CH2ClF (P21): theory against experiment

### Volume
| source | value | notes |
|---|---|---|
| rev-vdW-DF2 | 13.36 Å³/atom | calculated |
| r2SCAN+rVV10 | 12.54 Å³/atom | calculated |
| PBEsol+D3 | 12.12 Å³/atom | calculated |
| expt. | 13.39 Å³/atom | 30 K, diffraction |